First-principles data

PET-OMat-S (machine-learned potential) predicts that Mn3Fe5 (Cmm2) (at 9 GPa) has a volume of 10.7 Å³ per atom.
PET-OMat-S (machine-learned potential) predicts that open-framework Si (Si24) (Cmcm) has a volume of 22.0 Å³ per atom. Experiment gives Si (Fd-3m) a volume of 20.02 Å³/atom (diffraction).
DFT-PBEsol predicts that ordered KAgSe$_{0.5}$Te$_{0.5}$ (P4mm) (biaxially strained by +1% in the (001) plane) has a volume of 27.3 Å³ per atom.
MACE-MPA-0 (machine-learned potential) gives ScNbS4 (I-4) a volume of 29.5 Å³ per atom.